## Pb2ZrHfO6 (Pmm2)
DFT (PBE) results
length of lattice vector a: 4.155 Å
lattice parameter b: 8.315 Å
c: 4.265 Å
ρ_calc: 8.791 g/cm³
average nearest-neighbour interatomic distance: 2.149 Å
shortest O–X distance (X in the first shell): 1.985 Å

## Li2AgAlN2 (Pmn21)
DFT (PBE) results
V/N: 11 Å³ per atom

## Ca4AsBiO (I4mm)
r2SCAN meta-GGA results
computed band-gap energy: 1.5 eV

## Ge2BiSb3Te8, two-dimensional structure, +2.25% biaxial strain in its plane
MACE-MPA-0 (machine-learned potential) results
energy relative to the unstrained structure: 5.941 meV atom⁻¹
average in-plane stress σ2D (+ tensile, − compressive): 1.754 N/m

## ordered Sn0.75Si0.25O2 (C2)
DFT (PBEsol) results
ρ_calc: 5.520 g/cm³
average nearest-neighbour interatomic distance: 1.899 Å
length of lattice vector a: 5.685 Å
lattice parameter b: 5.669 Å
c: 9.563 Å
interaxial angle β in the conventional cell: 90.78 °

## Hf2Ti2Mn5Ni3 (P63/mmc)
DFT (PBE) results
formation enthalpy: -0.3 eV/atom

## BaCr2Bi2O (P4/mmm)
DFT (PBE) results
total magnetic moment per atom: 1.0 μ_B/atom

## TaNbAl6 (P4/mmm)
DFT (PBEsol) results
formation enthalpy: -0.2 eV/atom

## Ag
SevenNet-0 (machine-learned potential) results
V/N: 18 Å³ per atom
experiment: volume 16.87 Å³/atom (diffraction)

## SnO, two-dimensional structure
HSE06 hybrid DFT results
computed band-gap energy: 4.0 eV

## Cs2LiBiI6 (P4/mmm)
DFT (PBE) results
V/N: 48 Å³ per atom

## TaNbN2 (Imm2)
DFT (PBEsol) results
remark: doubtful
mean high-frequency relative permittivity: 22.78
long-wavelength index of refraction (isotropic average): 4.773

## Sc2SeTe2, sheet, -1.2% uniaxial strain in its plane, at right angles to a shortest lattice vector
HSE06 hybrid DFT results
remark: doubtful
electron affinity χ: 4.4 eV

## ordered GaTe0.25Se0.75 (P3m1)
DFT (PBEsol) results
electron effective mass: 0.07 m0

## Mg2CoZn2O5 (R-3m)
r2SCAN meta-GGA results
maximum local spin moment: 2.660 μ_B

## Ba2CoGa3 (Fmmm)
DFT (PBE) results
length of lattice vector a: 8.951 Å
lattice parameter b: 10.09 Å
c: 14.71 Å